Computed values

Compound & Symmetry & Case & Method & Calculated direct band gap [eV] & expt. \\
\hline
BaMgBiF & P4/nmm & (100)-oriented surface, film thickness 7.0 Å & HSE06 & 0.921 & bulk BaMgBiF (LaOAgS-type (1111) tetragonal, P4/nmm): band gap = 0.9 eV (powder, diffuse reflectance) \\